First-principles data

compound & symmetry & system & theory & remark & result & experimental value \\
\hline
TlIO3 (thallium iodate) & R3m & - & r2SCAN & - & cell volume per atom 18.6 Å^3/atom & - \\
LuScCu2O2Se2 & P4mm & - & PBEsol & - & compression modulus 98 GPa & - \\
Cd2AsBr & I-42d & - & HSE06 & - & unit-cell parameter a 6.267 Å; c lattice constant 12.96 Å; mass density 4.956 g cm⁻³; average nearest-neighbor distance ⟨dNN⟩ 2.661 Å & - \\
ZrPt2S4Se2 & Cm & - & r2SCAN+rVV10 & doubtful: the cells may differ in a second way, such as a distortion that only some of them made, so their differences needn't come from the stated change & calculated Eg 0.95 eV & - \\
MgScPtZn & F-43m & - & PBEsol & - & E_form -0.70 eV/atom & - \\
MgMnPt2 & Cmmm & - & r2SCAN & - & cell volume per atom 15.3 Å^3/atom & - \\
EuNi3 & R-3m & - & SevenNet-0 (machine-learned potential) & - & elastic tensor component C44 17.85 GPa; νH 0.326; polycrystalline longitudinal sound velocity 4.221 km/s; isotropic aggregate VS 2.145 km/s; Debye temperature derived from elastic moduli 277.6 K & - \\
TiV4Mo3 & P4/mmm & - & r2SCAN & - & calculated Eg 0.00 eV & - \\
Ta2W2Co & I4/mmm & - & EAM (force field) & not the ground state & elastic tensor component C44 105.4 GPa; νH 0.312; polycrystalline longitudinal sound velocity 4.362 km/s; isotropic aggregate VS 2.280 km/s; Debye temperature derived from elastic moduli 303.5 K & - \\
GaSe (gallium monoselenide) & P6_3/mmc & - & rev-vdW-DF2 & - & density of states N(E) averaged over approximately EF ± 0.2 eV 0.412 states/eV per atom; mean Fermi velocity ⟨vF⟩ 6.581 10⁵ m/s; total-energy difference E − E_R-3m 247.9 meV atom⁻¹ & - \\
Ag2HgSnS4 & I-42m & - & r2SCAN & - & lowest optical-branch frequency at the BZ center (negative for an imaginary mode) 23.36 1/cm & - \\
Y3GaO6 & Cmc2_1 & at 12 GPa & PBEsol0 & - & calculated smallest direct gap 6.489 eV & Y3GaO6 (Cmc21) at ambient pressure: band gap 5.49 eV (powder, UV-visible absorption) \\
CoIrGe2Si2 & R-3m & - & PBEsol & - & density of states N(E) averaged over approximately EF ± 0.2 eV 0.381 states/eV per atom; GH 36.05 GPa; Young's modulus E in the Hill approximation 100.9 GPa; elastic tensor component C11 199.5 GPa; elastic tensor component C12 128.6 GPa; elastic tensor component C13 158.9 GPa & - \\
SrYAgTe3 & Cmcm & on the lattice of BaYAgTe3 & r2SCAN & - & average nearest-neighbor distance ⟨dNN⟩ 2.969 Å; avg. NN distance at the Sr site (10 neighbors) 3.690 Å & - \\
metacinnabar (mercury(II) sulfide) & - & +2% biaxial strain in the (001) plane & LDA+SOC & without LO-TO splitting & ω_max(Γ) 185 1/cm & HgS (F-43m): highest zone-centre phonon 177 cm⁻¹ (film, optical spectra) \\
Cd2MnCl6 & P-31m & - & optPBE-vdW & - & magnetic moment per atom 0.56 μ_B/atom & - \\
MgBi2Te4 & R-3m & - & rVV10 & - & lowest optical-branch frequency at the BZ center (negative for an imaginary mode) 28.63 1/cm & - \\
Ca3NF3 & Pm-3m & - & PBEsol & - & elastic tensor component C44 46.63 GPa; νH 0.220; polycrystalline longitudinal sound velocity 7.260 km/s; isotropic aggregate VS 4.352 km/s; Debye temperature derived from elastic moduli 575.9 K & - \\
HfZrSnC & P-6m2 & - & r2SCAN+SOC & - & E_form -0.89 eV/atom & - \\
Ba2BO3Cl & P-3m1 & - & HISS+SOC & - & GH 24.36 GPa; Young's modulus E in the Hill approximation 63.56 GPa; elastic tensor component C11 112.9 GPa; elastic tensor component C12 46.59 GPa; elastic tensor component C13 27.89 GPa; elastic tensor component C33 74.56 GPa & - \\
CoPt3Ni4 & P4/mmm & - & HSE06 & doubtful: it relaxed to a cell whose proportions differ from the given one's by over 8% & lowest optical-branch frequency at the BZ center (negative for an imaginary mode) -282.1 1/cm & - \\
CuAgAl2Se2Te2 & P1 & - & PET-OMat-S (machine-learned potential) & - & lowest optical-branch frequency at the BZ center (negative for an imaginary mode) 40.14 1/cm & - \\
MgSn2WO6 & R3 & - & HSE06 & doubtful & calculated Eg 2.83 eV & - \\
ordered Hg0.75Zn0.25S0.25Te0.75 & Amm2 & - & PBEsol & - & cell volume per atom 30.4 Å^3/atom & - \\